formula	symmetry	system	theory	remark	optical permittivity ε_opt	experiment
RbTiO(AsO4)	Pna21	-	RPBE	-	3.66	-
bunsenite (NiO)	-	at the r2SCAN-D3 optimized geometry	HSE06	on the structure from r²SCAN+D3	5.12	electronic permittivity = 5.4
Gd2CuO4	I4/mmm	on the r2SCAN+D3 structure	PBEsol+U	on the structure from r²SCAN+D3	6.91	electronic permittivity = 5.9 (single crystal, in the basal plane, 300 K, infrared reflectance)
6H-perovskite ZnBa3Sb2O9	-	-	PBE+D3	-	4.37	-
Pb5P3O12Cl	P63/m, no. 176	-	r2SCANh	-	3.95	-
fluorite CdF2	Fm-3m	-	PBEsol	-	2.91	electronic permittivity = 2.4 (fluorite)
Cr2O3 (chromium oxide)	R-3c, no. 167	geometry: r2SCAN+U	r2SCAN+U with independent particles and G0W0's gap	-	5.70	electronic permittivity = 6.5 (from n squared)
thortveitite-type Mn2P2O7	-	-	revPBE+D3	D3 may have made this false	3.42	-
chalcopyrite CdGeP2	I-42d, no. 122	-	HSE06+D3	-	9.67	electronic permittivity = 9.85 (chalcopyrite)
tetragonal BaO2	-	-	PBE0	-	3.21	-
B1 SrO	-	geometry: r2SCAN	PBEsol	on the structure from r²SCAN	3.86	electronic permittivity = 3.3 (rock salt)
1T-SnS2	-	r2SCAN+rVV10 optimized structure	HSE06	on the structure from r²SCAN+rVV10	6.45	electronic permittivity = 7.6 (in the basal plane, infrared reflectivity)
β-CdP2	P43212	on the r2SCAN structure	r2SCAN with independent particles and r2SCAN's gap	-	9.31	CdP2 (tetragonal): electronic permittivity = 8.1 (single crystal, in the basal plane, 300 K, infrared reflectivity oscillator fit)
α-Al2O3	-	-	HSE06	-	3.04	electronic permittivity = 3.1 (single crystal, 300 K)
monazite SmPO4	-	-	RPBE	-	3.44	-
B1 SrSe	-	-	PBE0	-	4.61	electronic permittivity = 4.9 (rock-salt)